First-principles data

Task: estimate the PW91 result for CsCl-type AgMg.
Answer: enthalpy of formation -0.28 eV per atom
In the lab, it shows a formation enthalpy of -36.9 kJ/mol, or -0.1912 eV/atom (273 K, tin solution calorimetry).

Task: estimate the PET-OMat-S (machine-learned potential) result for GeS (F4̄3m, no. 216) (remark: doubtful: it includes the strain energy of another functional's geometry).
Answer: enthalpy of formation 0.01 eV per atom
In the lab, GeS (Pnma) shows a formation enthalpy of -69 kJ/mol (298 K).

Task: estimate the WC result for ZnFe₅O₈ (F4̄3m, no. 216) (remark: doubtful: it includes the strain energy of another functional's geometry).
Answer: enthalpy of formation -1.29 eV per atom

Task: estimate the r²SCAN result for Sc₂AlN₃ (C2/m, no. 12) (C2/m ordered phase, 50% dissimilar pairs).
Answer: enthalpy of formation -1.85 eV per atom

Q: What does PET-MAD-S 1.6 (machine-learned potential) give for Al₃In₃PSb₅ (P3m1, no. 156)?
A: The enthalpy of formation is -0.23 eV per atom.

Q: What does PBE give for ordered Sn₀.₅Si₀.₅C (P3m1, no. 156) (remark: doubtful: it includes the strain energy of another functional's geometry)?
A: The enthalpy of formation is 0.42 eV per atom.

Q: What does PBEsol give for ZrHf₂GeO₈ (C222, no. 21)?
A: The enthalpy of formation is -3.09 eV per atom.

Q: What does SCAN give for SnAl₂SrO₆ (R32, no. 155) (remark: doubtful: it includes the strain energy of another functional's geometry)?
A: The enthalpy of formation is -2.75 eV per atom.

Q: What does r²SCAN give for RuNiGe4 (R-3m) (remark: doubtful: it includes the strain energy of another functional's geometry)?
A: The enthalpy of formation is -0.08 eV per atom.

Q: What does PBEsol give for NbAs₂ (I4/mmm, no. 139)?
A: The enthalpy of formation is -0.47 eV per atom.

Task: estimate the PW91 result for W2MoSi6 (C222) (remark: doubtful: it includes the strain energy of another functional's geometry).
Answer: enthalpy of formation -0.29 eV per atom

Task: estimate the LDA result for GeSiN₂O (P1, no. 1) (P1 ordered phase, 52% dissimilar pairs).
Answer: enthalpy of formation -1.40 eV per atom